First-principles data

CaReN3 (C2/c) by HSE -> theoretical direct gap Eg^dir 2.96 eV, theoretical band gap with SOC 2.80 eV
perovskite SrTaO2N (I4/mcm) by HSE -> theoretical direct gap Eg^dir 2.05 eV [measured: optical gap 2.1 eV (perovskite, powder, from absorption onset wavelength, diffuse reflectance)]
GaP by HSE -> theoretical direct gap Eg^dir 2.86 eV [measured: smallest direct gap 2.89 eV]
tetragonal TlInSe₂ by HSE -> theoretical direct gap Eg^dir 1.10 eV, theoretical band gap with SOC 0.89 eV [measured: smallest direct gap 1.36 eV (TlSe type, single crystal, forbidden direct transition, extrapolated to zero pressure, optical absorption), band gap 1.2 eV (indirect)]
Ca₃BN₃ (#123) by HSE -> theoretical direct gap Eg^dir 1.42 eV, crystal density 2.80 g/cc, energy above the lowest-energy combination of other phases -41 meV/atom
NaCuIn2S4 (I-4) by HSE -> theoretical direct gap Eg^dir 1.84 eV, theoretical band gap with SOC 1.84 eV, crystal density 3.85 g/cc, energy above the lowest-energy combination of other phases 29 meV/atom
C₃S₂ (#64) by HSE -> theoretical direct gap Eg^dir 2.56 eV
K2LiInAs2 (Cmce) by HSE -> theoretical direct gap Eg^dir 1.45 eV, theoretical band gap with SOC 1.34 eV
YCoSc6Br12 (R-3) by r²SCAN+rVV10 -> theoretical direct gap Eg^dir 0.64 eV
GaAlSb₂ (#160) by HSE -> theoretical direct gap Eg^dir 1.05 eV
Tl₂HgSnTe₄ (#121) by HSE -> theoretical direct gap Eg^dir 0.81 eV, theoretical band gap with SOC 0.38 eV
2H delafossite AgAlO₂ by HSE -> theoretical direct gap Eg^dir 4.09 eV
DyCrO3 (Pnma) by HSE (remark: 4f levels left out) -> theoretical direct gap Eg^dir 4.51 eV [measured: band gap 3.28 eV (powder, UV-Vis diffuse reflectance)]
orthorhombic SiAs2 (Pbam) by HSE -> theoretical direct gap Eg^dir 1.63 eV, theoretical band gap with SOC 1.49 eV
MgSn₂O₃ (#62) by r²SCAN -> theoretical direct gap Eg^dir 1.67 eV
CaZn2As2 (P-3m1) by HSE -> theoretical direct gap Eg^dir 1.23 eV, crystal density 5.04 g/cc, energy above the lowest-energy combination of other phases -99 meV/atom [measured: density 5.06 g/cm³ (CaAl2Si2 type, X-ray density, X-ray diffraction)]
GeSiS₃ (#14) by HSE -> theoretical direct gap Eg^dir 2.96 eV, theoretical band gap with SOC 2.94 eV
BaCuS₃ (#14) by r²SCANh -> theoretical direct gap Eg^dir 1.50 eV, theoretical band gap with SOC 1.50 eV, crystal density 4.01 g/cc, energy above the lowest-energy combination of other phases 94 meV/atom
BaSrZr₂O₆ (#65) by HSE -> theoretical direct gap Eg^dir 4.97 eV
NaLaTe₂O₈ (#82) by HSE -> theoretical direct gap Eg^dir 4.46 eV, crystal density 5.35 g/cc, energy above the lowest-energy combination of other phases 40 meV/atom
CdInSbTe (#160) by HSE -> theoretical direct gap Eg^dir 0.81 eV
PbSn₄Te₅ (#139) by HSE -> theoretical direct gap Eg^dir 0.37 eV, theoretical band gap with SOC 0.00 eV
Rb3AuSn4 (Pmmn) by HSE -> theoretical direct gap Eg^dir 1.23 eV, theoretical band gap with SOC 0.95 eV
CaHgO2 (R-3m) by HSE -> theoretical direct gap Eg^dir 4.25 eV, theoretical band gap with SOC 3.73 eV